Computed values

With DFT (PBEsol), we obtain for praseodymium boride (PrB$_{4}$) [P4/mbm] a magnetic moment of 0.38 μ_B/atom. In the lab, it shows a saturation moment per atom of 0.42 μB (magnetization).
Calculations on the (11-20) surface of CdHgS2 [R3m] (6.2 Å film) with SCAN yield an IP of 5.95 eV.
With DFT (PBEsol), we obtain for a neutral F vacancy (site 1 of 3) in AgRhF5 [C2/c] (28-atom cell, from the pure elements) a formation energy of 2.88 eV.
With r2SCAN meta-GGA, we obtain for intermetallic TaMo$_{5}$Mn$_{2}$Ru$_{4}$ [I4mm] an atomic volume of 14.3 Å³ per atom.
Calculations on a 2D sheet of BiSb$_{2}$Te$_{4}$ [R$\bar{3}$m] (2-layer-thick film) with rVV10 (remark: doubtful: differences from other cells or methods may come from unequal k-meshes, smearings or other settings) yield an energy of cleavage of 0.48 J m⁻².
Calculations on intermetallic NbW$_{3}$Mo$_{2}$ [Imma] with r²SCAN+SOC yield a density of states within about 0.4 eV of the Fermi energy of 0.423 states/eV per atom.
Calculations on Cd5ZnS3Se3 [R3] with MS1 yield a calculated maximum gap around the Fermi energy of 1.158 eV and a calculated electronic gap between occupied and empty levels of 1.158 eV.
With r2SCAN meta-GGA, we obtain for neutral Hg on the In site (next to 2 Hg and 4 Te) in indium mercury telluride (In$_{4}$HgTe$_{3}$) [P2/c] (simulation box of 32 atoms) a density of states within about 0.4 eV of the Fermi energy of 0.347 states/eV per atom.